First-principles data

1. tetragonal Mg3Rh4Zr in P4/mmm: DFT-r2SCAN D_calc 7.754 g cm⁻³, avg. NN distance rNN 2.712 Å, unit-cell edge length a 4.431 Å, lattice parameter c 6.281 Å, ⟨d⟩ from the Zr site to its 8 NNs 2.723 Å
2. tetragonal MgTa2Zr in P4mm: DFT-r2SCAN D_calc 9.963 g cm⁻³, avg. NN distance rNN 2.857 Å, unit-cell edge length a 2.857 Å, lattice parameter c 9.752 Å, ⟨d⟩ from the Ta site to its 12 NNs 3.016 Å
3. tetragonal CuTaTi in P4/nmm: DFT-r2SCAN D_calc 10.46 g cm⁻³, avg. NN distance rNN 2.687 Å, unit-cell edge length a 3.203 Å, lattice parameter c 9.048 Å, ⟨d⟩ from the Ta site to its 14 NNs 2.976 Å
4. TiSe2 in Pbcn: DFT-HSE06 D_calc 5.214 g cm⁻³, avg. NN distance rNN 2.448 Å, unit-cell edge length a 5.711 Å, unit-cell edge length b 7.355 Å, lattice parameter c 6.242 Å, ⟨d⟩ from the Se site to its 3 NNs 2.549 Å [experiment: TiSe2 (hexagonal, P-3m1): density = 5.26 g/cm³]
5. rhombohedral MgN2Zr in R-3m: DFT-r2SCAN D_calc 5.207 g cm⁻³, avg. NN distance rNN 2.238 Å, unit-cell edge length a 3.212 Å, lattice parameter c 15.37 Å, ⟨d⟩ from the Zr site to its 6 NNs 2.222 Å
6. cubic La6LuO2Sc in Fm-3m, under biaxial strain of +0.5% in the (001) plane: DFT-r2SCAN D_calc 6.575 g cm⁻³, avg. NN distance rNN 2.787 Å, distance from lutetium to the closest atom in its first coordination shell 3.640 Å, longest Lu bond length in the first coordination shell 3.657 Å, strain along the (001) plane normal -0.435 %
7. monoclinic BrCl3Se4V4 in Cm: rVV10 D_calc 4.369 g cm⁻³, avg. NN distance rNN 2.482 Å, unit-cell edge length a 12.12 Å, unit-cell edge length b 7.246 Å, lattice parameter c 8.567 Å, conventional unit cell angle β 134.5 degrees
8. orthorhombic As2BaNi in Cmcm: DFT-r2SCAN D_calc 6.637 g cm⁻³, avg. NN distance rNN 2.650 Å, unit-cell edge length a 4.647 Å, unit-cell edge length b 16.74 Å, lattice parameter c 4.449 Å, ⟨d⟩ from the Ni site to its 5 NNs 2.470 Å
9. orthorhombic Co2IrNi in F222: DFT-r2SCAN D_calc 12.94 g cm⁻³, avg. NN distance rNN 2.550 Å, average distance from Ir to its 12 nearest neighbors 2.558 Å, average distance from Ni to its 12 nearest neighbors 2.558 Å
10. BaAl2Zn2 in I4/mmm: DFT-PBEsol D_calc 4.969 g cm⁻³, avg. NN distance rNN 2.785 Å, unit-cell edge length a 4.345 Å, lattice parameter c 11.40 Å, ⟨d⟩ from the Zn site to its 4 NNs 2.643 Å
11. orthorhombic NaO2Rb in Imm2: DFT-HSE06 D_calc 2.976 g cm⁻³, avg. NN distance rNN 2.008 Å, unit-cell edge length a 3.779 Å, unit-cell edge length b 6.088 Å, lattice parameter c 6.813 Å, ⟨d⟩ from the Na site to its 6 NNs 2.594 Å
12. monoclinic Ga4In2PSb5 in Cm: DFT-r2SCAN D_calc 5.442 g cm⁻³, avg. NN distance rNN 2.593 Å, unit-cell edge length a 22.56 Å, unit-cell edge length b 4.333 Å, lattice parameter c 7.169 Å, conventional unit cell angle β 90.07 degrees
13. cubic BiK2Na in F-43m: DFT-HSE06 D_calc 3.639 g cm⁻³, avg. NN distance rNN 3.582 Å, unit-cell edge length a 8.272 Å, ⟨d⟩ from the Bi site to its 8 NNs 3.582 Å
14. CsCl-type LaZn: DFT-r2SCAN D_calc 6.416 g cm⁻³, avg. NN distance rNN 3.250 Å, unit-cell edge length a 3.753 Å, ⟨d⟩ from the La site to its 8 NNs 3.250 Å [experiment: a = 3.76 Å (diffraction)]
15. orthorhombic Al2In3P3Sb2 in Imm2: DFT-HSE06 D_calc 4.581 g cm⁻³, avg. NN distance rNN 2.504 Å, unit-cell edge length a 4.203 Å, unit-cell edge length b 21.33 Å, lattice parameter c 5.942 Å, average distance from In to its 4 nearest neighbors 2.672 Å
16. Fr2Na3Br2Cl3 in Cm: DFT-r2SCAN D_calc 3.911 g cm⁻³, avg. NN distance rNN 2.955 Å, unit-cell edge length a 15.69 Å, unit-cell edge length b 4.606 Å, lattice parameter c 11.13 Å, conventional unit cell angle β 124.5 degrees
17. monoclinic Ac2Cs2SSe3 in Pm: DFT-r2SCAN D_calc 5.389 g cm⁻³, avg. NN distance rNN 3.224 Å, unit-cell edge length a 7.950 Å, unit-cell edge length b 4.590 Å, lattice parameter c 8.760 Å, conventional unit cell angle β 107.6 degrees
18. monoclinic Br2O2Sr2Zn in C2/m: DFT-r2SCAN D_calc 4.669 g cm⁻³, avg. NN distance rNN 2.365 Å, unit-cell edge length a 11.49 Å, unit-cell edge length b 4.016 Å, lattice parameter c 7.863 Å, conventional unit cell angle β 122.1 degrees
19. hexagonal S2Te2TiW in P-6m2: r²SCAN+rVV10 D_calc 6.851 g cm⁻³, avg. NN distance rNN 2.591 Å, unit-cell edge length a 3.441 Å, lattice parameter c 13.03 Å, ⟨d⟩ from the W site to its 6 NNs 2.710 Å
20. Ti2Ru3In in P4/mmm: DFT-r2SCAN D_calc 9.428 g cm⁻³, avg. NN distance rNN 2.654 Å, unit-cell edge length a 3.097 Å, lattice parameter c 9.435 Å, ⟨d⟩ from the Ti site to its 8 NNs 2.646 Å
21. trigonal Be4S7SeZn4 in P3m1: DFT-r2SCAN D_calc 3.595 g cm⁻³, avg. NN distance rNN 2.193 Å, unit-cell edge length a 3.649 Å, lattice parameter c 24.08 Å, ⟨d⟩ from the Be site to its 4 NNs 2.193 Å
22. cubic MgPdTe in F-43m: DFT-PBEsol D_calc 6.781 g cm⁻³, avg. NN distance rNN 2.739 Å, unit-cell edge length a 6.325 Å, ⟨d⟩ from the Pd site to its 8 NNs 2.739 Å
23. rhombohedral AlGa2In2Sb5 in R3m: DFT-r2SCAN D_calc 5.298 g cm⁻³, avg. NN distance rNN 2.695 Å, unit-cell edge length a 4.465 Å, lattice parameter c 54.72 Å, ⟨d⟩ from the Sb site to its 4 NNs 2.736 Å
24. hexagonal As2BaZr in P63/mmc: DFT-r2SCAN D_calc 5.861 g cm⁻³, avg. NN distance rNN 2.900 Å, unit-cell edge length a 4.087 Å, lattice parameter c 14.82 Å, ⟨d⟩ from the Zr site to its 6 NNs 2.786 Å